First-principles data

According to r2SCAN+U, CrF2H (space group C2/c, #15) has a maximum atomic magnetic moment μ_max of 2.24 μB, a saturation magnetization of 0.00 T and an energy of the lowest non-ferromagnetic order relative to the ferromagnetic state of -35 meV per magnetic atom. According to HSE06, NaRbS (space group P4/nmm, #129) has a volume per atom of 27.9 Å³/atom. Experiment gives NaRbS (P4/nmm) a volume of 27.78 Å³/atom (diffraction).